Computed values

| Formula | Symmetry | System | Theory | Remark | Result | experiment |
|---|---|---|---|---|---|---|
| hexagonal Hf₂AlB₆ | P6/mmm, #191 | - | mBEEF | doubtful: it includes the strain energy of another functional's geometry | formation energy per atom -0.63 eV atom⁻¹ | - |
| Rb2BaSn2Se4 | C2/m | (100) surface, 8.1 Å film | DFT (PBEsol) | - | calculated min. direct gap 1.495 eV | - |
| Zr3Ir2PdAl3 | P-62m | - | MACE-MPA-0 (machine-learned potential) | without LO-TO splitting | highest-frequency Γ mode without LO–TO splitting 302 1/cm | - |
| tetragonal TiMoN | I4₁md, #109 | (1 1 0) surface, film 4.4 angstroms in thickness | DFT (r2SCAN) | - | average DOS within approximately ±0.2 eV of the Fermi level 0.886 states/eV per atom | - |
| tetragonal Ta₂WCo₁₂ | I4/m, #87 | - | DFT (PBEsol) | - | volume per atom 11.4 Å³ per atom | - |
| fcc Ru | - | (1 1 0) surface, film 16.0 angstroms in thickness | DFT-LDA | - | work function Φ 4.71 eV | Ru (hexagonal close packed, P63/mmc): work function 4.71 eV |
| ScCoBN | P4/nmm | (100) surface, 8.2 Å film | DFT (PBEsol) | - | surface energy γ 2.63 J/m2 | - |
| monoclinic SrTa₂O₆ | C2/m, #12 | - | MACE-MPA-0 (machine-learned potential) | - | arithmetic mean of the Voigt and Reuss shear moduli 46.60 GPa; Young's modulus (Voigt–Reuss–Hill average) 120.0 GPa; Poisson's ratio νH in the Hill approximation 0.288; longitudinal wave velocity of the polycrystalline aggregate 4.846 km/s; transverse acoustic velocity vT in polycrystalline form 2.645 km/s; elastic Debye temperature θD 355.2 K | - |
| tetragonal Fe₂Co₂Ni | I4mm, #107 | (1 0 0) surface, film 6.1 angstroms in thickness | CHGNet 0.3.0 (machine-learned potential) | - | surface energy γ 1.67 J/m2 | - |
| monoclinic Ti₃SiO₈ | P2/m, #10 | bismuth-for-silicon substitution (BiSi), 1 in every 4 substituted | DFT (r2SCAN) | - | calculated widest band gap in the vicinity of the Fermi level 0.970 eV; calculated HOMO-LUMO energy gap ΔEHL 0.258 eV | - |
| beta-GaSe | P63/mmc | Rh substituting for Se, 1 in 16 | HSE06+D3(BJ) | - | calculated widest band gap in the vicinity of the Fermi level 1.225 eV; calculated HOMO-LUMO energy gap ΔEHL 0.000 eV | undoped GaSe (P63/mmc): band gap 2.0 eV |
| monoclinic Sr₃Au₄Al₂ | C2/m, #12 | (0 1 0) surface, film 9.1 angstroms in thickness | r2SCAN+rVV10 | doubtful: it includes the strain energy of another functional's geometry | surface energy γ 1.02 J/m2 | - |